DFT results

## Sr2Pt (R-3m, No. 166)
SevenNet-l3i5 (machine-learned potential) results
volume: 39.3 Å³ per atom

## C18H8N4O2 (P21/c, No. 14)
HSE06+D3(BJ) results
remark: doubtful: the cell isn't fully relaxed
volume: 9.9 Å³ per atom
observed: volume = 10.16 Å³/atom (296 K, diffraction)